First-principles data

NbTiC (Pmmn) by r2SCAN+rVV10 -> electronic density of states near the Fermi level (within about 0.2 eV) 0.572 states/eV per atom
CuInSiTe4 (I-4) by DFT (LDA) -> electron effective mass m* 0.43 m_0
Fe3Al (Fm-3m) by r2SCAN+SOC -> electronic density of states near the Fermi level (within about 0.2 eV) 0.928 states/eV per atom, max. atomic spin moment m_s 2.624 μB, maximum on-site orbital magnetic moment (absolute value) 0.075 μB; vs experiment: ordered moment 2.14 μB (ordered bcc, for Fe, Fe site with eight Fe neighbours)
HfSn3O8 (Pm), cell parameters taken from HfTi3O8 by DFT-r2SCAN -> static dielectric constant ε_0 6.5
VWS2Te2 (P-6m2) by HLE17 -> electronic density of states near the Fermi level (within about 0.2 eV) 0.563 states/eV per atom, spin polarization near the Fermi level 30.14 %, max. atomic spin moment m_s 1.786 μB
NaIBr2 (R-3m) by SevenNet-l3i5 (machine-learned potential) -> bulk modulus B 12 GPa
Au3SeF2 (Immm) by HISS -> volume per atom 18.4 Å^3/atom
Cs3TaS4 (I-43m) by PET-OMat-S (machine-learned potential) -> volume per atom 39.2 Å^3/atom; vs experiment: Cs3TaS4 (Pnma): volume 35.46 Å³/atom (153 K, diffraction)
delafossite PdCoO2, under 7.5 GPa by DFT-HSE06 -> electronic density of states near the Fermi level (within about 0.2 eV) 0.075 states/eV per atom
ZnMg3SeTe3 (Pmm2) by DFT-r2SCAN -> mean high-frequency relative permittivity 5.403, long-wavelength index of refraction (isotropic average) 2.324
rhombohedral BaTiO3, +0.8% isotropic strain within the (0001) plane by DFT (LDA) -> theoretical smallest direct gap 2.904 eV; vs experiment: unstrained BaTiO3 (P4mm): smallest direct gap 3.05 eV (298 K, optical absorption)
KBrF6 (R-3m) by DFT-PBEsol (remark: without LO-TO splitting) -> maximum zone-center phonon frequency (no LO-TO splitting) 559 cm⁻¹; vs experiment: KBrF6 (R-3): highest zone-centre phonon 566 cm⁻¹ (powder, Raman spectroscopy at room temperature)
Hf2RhZn (P4/mmm) by PET-OMAD-S (machine-learned potential) -> volume per atom 17.2 Å^3/atom
NaMgCuSe2 (P2/c) by DFT-r2SCAN -> volume per atom 23.6 Å^3/atom
YAu4Sn (P6/mmm) by PET-OMat-S (machine-learned potential) -> bulk modulus B 87 GPa
GeSe (P3m1), cell parameters taken from GeS by sX-LDA -> theoretical VBM–CBM gap 0.00 eV; vs experiment: unstrained GeSe (orthorhombic, Pnma): band gap 1.16 eV
HfNbN (Cmmm) by PET-OMAD-S (machine-learned potential) -> volume per atom 14.2 Å^3/atom
Mo2IrNiCu2Al2 (P-4m2) by DFT-PBEsol -> electronic density of states near the Fermi level (within about 0.2 eV) 0.927 states/eV per atom, Hill-averaged shear modulus G_H 49.02 GPa, Hill-averaged Young's modulus 136.5 GPa, C11 290.2 GPa, C12 134.2 GPa, C13 206.1 GPa
Ca2Zn4SiGe3 (Amm2) by DFT-r2SCAN -> enthalpy of formation -0.36 eV atom⁻¹
MgPtIn (F-43m) by optPBE-vdW -> electronic density of states near the Fermi level (within about 0.2 eV) 0.464 states/eV per atom, average band velocity magnitude at E_F 8.561 10⁵ m/s, Hill-averaged shear modulus G_H 20.55 GPa, Hill-averaged Young's modulus 56.84 GPa, C11 110.3 GPa, C12 66.24 GPa
open-framework Si (Si24) (Cmcm), under uniaxial strain of -1.6% in the [010] direction by GFN1-xTB (tight binding) -> volume per atom 23.6 Å^3/atom; vs experiment: unstrained Si (Fd-3m): volume 20.02 Å³/atom (300 K, diffraction)
CuAu-type CuInS2, +3% biaxial strain parallel to (100), zero out-of-plane strain by TPSSh -> theoretical VBM–CBM gap 0.59 eV; vs experiment: unstrained CuInS2 (chalcopyrite): band gap 1.5 eV (direct, rounded value)
wurtzite SiGe (P63mc), +1.2% biaxial strain in the (0001) plane by PBEsol on HSE06 bands + spin-orbit coupling (remark: doubtful) -> directionally averaged electron mobility at 300 K 2732 cm2/V·s, electron mobility μ_n (avg. in strained plane, T = 300 K) 3915 cm2/V·s, isotropically averaged hole mobility (T = 300 K) 4134 cm2/V·s, average hole drift mobility in the plane of strain at 300 K 5226 cm2/V·s, μ_h,⊥ (⊥ to strained plane, T = 300 K) 1949 cm2/V·s
MgIn2SnAs4 (I-42m), +0.5% isotropic strain within the (001) plane by DFT-PBEsol (remark: doubtful: the gap is so narrow that the bands may be crossed or inverted) -> theoretical VBM–CBM gap 0.08 eV